MS1 run on monoclinic Cd3Zn4S7 in Cm, monoclinic, neutral vacant Zn site (Va_Zn) (site 2 of 4), 28-site supercell (remark: doubtful: the moment doesn't fit the electron count, so bands are partly filled on this k-mesh) finished: calculated widest DOS gap near the Fermi level E_F = 1.877 eV, calculated energy separation between the highest filled and lowest empty states = 0.000 eV
HSE run on tetragonal cadmium diarsenide in I4_122, tetragonal, Ca substituting for Cd (Ca_Cd), 1 of 16 replaced finished: calculated widest DOS gap near the Fermi level E_F = 1.025 eV, calculated energy separation between the highest filled and lowest empty states = 1.025 eV; vs observed: undoped CdAs2 (I4122): band gap = 1.0 eV (298 K)
DD-PBE0 run on tetragonal NaAgIn2Te4 in I-4, tetragonal finished: calculated widest DOS gap near the Fermi level E_F = 1.350 eV, calculated energy separation between the highest filled and lowest empty states = 1.350 eV
AM05 run on LiNbO2 in R3m, Ta substituting for Nb, 1 in 13 finished: calculated widest DOS gap near the Fermi level E_F = 1.669 eV, calculated energy separation between the highest filled and lowest empty states = 1.669 eV
r²SCAN0 run on rhombohedral Ba2LaTaO6 in R-3, rhombohedral, Pb substituting for Ta (Pb_Ta), 1 of 4 replaced finished: calculated widest DOS gap near the Fermi level E_F = 3.635 eV, calculated energy separation between the highest filled and lowest empty states = 0.000 eV, net μ_spin per cell = 1 μB, maximum local spin moment = 0.174 μB
M06-SX run on Rb3K2AuBi2 in R-3m, neutral Rb-on-Au antisite, 32-atom cell finished: calculated widest DOS gap near the Fermi level E_F = 0.599 eV, calculated energy separation between the highest filled and lowest empty states = 0.599 eV
DD-RSH-CAM run on γ-tellurium(IV) oxide finished: calculated widest DOS gap near the Fermi level E_F = 5.140 eV, calculated energy separation between the highest filled and lowest empty states = 5.140 eV; vs observed: TeO2 (amorphous): optical gap = 3.44 eV
DD-RSH-CAM run on BaMgH4 in Cmcm finished: calculated widest DOS gap near the Fermi level E_F = 4.102 eV, calculated energy separation between the highest filled and lowest empty states = 4.102 eV
HSE run on monoclinic Pb4SnS4Se in C2/m, monoclinic, neutral vacant Pb site (Va_Pb) (next to 6 S), 30-site supercell finished: calculated widest DOS gap near the Fermi level E_F = 0.545 eV, calculated energy separation between the highest filled and lowest empty states = 0.000 eV
r²SCAN+D4 run on orthorhombic BaAg2SiSe2Te2 in Fmm2, orthorhombic, Br substituting for Se (Br_Se), 1 of 8 replaced finished: calculated widest DOS gap near the Fermi level E_F = 0.441 eV, calculated energy separation between the highest filled and lowest empty states = 0.000 eV
r²SCAN+rVV10 run on Sr3GeSe4 in Pmn21 finished: calculated widest DOS gap near the Fermi level E_F = 2.150 eV, calculated energy separation between the highest filled and lowest empty states = 2.150 eV
r²SCAN run on scheelite-type yttrium vanadate in I4_1/a, tetragonal, Pb substituting for Y (Pb_Y), 1 of 8 replaced finished: calculated widest DOS gap near the Fermi level E_F = 1.947 eV, calculated energy separation between the highest filled and lowest empty states = 0.000 eV; vs observed: undoped YVO4 (zircon, I41/amd): band gap = 3.8 eV (single crystal, optical absorption and reflectance)
M06-SX run on rhombohedral Cd5Zn2Se3Te4 in R3m, rhombohedral, Sb substituting for Se (Sb_Se) (site 2 of 3), 1 of 9 replaced finished: calculated widest DOS gap near the Fermi level E_F = 1.061 eV, calculated energy separation between the highest filled and lowest empty states = 0.000 eV
PBEsol0 run on 4H-SiC in P63mc, Ag substituting for Si (site 1 of 2), 6.25% Ag (remark: doubtful) finished: calculated widest DOS gap near the Fermi level E_F = 1.190 eV, net μ_spin per cell = 0.500 μB, maximum local spin moment = 0.132 μB; vs observed: undoped SiC (4H, P63mc): band gap = 3.26 eV (below 5 K)
HSE run on rhombohedral Te4O9 in R-3, rhombohedral, Mn substituting for Te (Mn_Te) (4-fold site), 1 of 8 replaced finished: calculated widest DOS gap near the Fermi level E_F = 2.922 eV, calculated energy separation between the highest filled and lowest empty states = 2.922 eV, net μ_spin per cell = 3 μB, maximum local spin moment = 2.937 μB
HSE run on orthorhombic RbKAuP in Ama2, orthorhombic, Si substituting for P (Si_P), 1 of 8 replaced finished: calculated widest DOS gap near the Fermi level E_F = 0.875 eV, calculated energy separation between the highest filled and lowest empty states = 0.875 eV, net μ_spin per cell = 1 μB, maximum local spin moment = 0.159 μB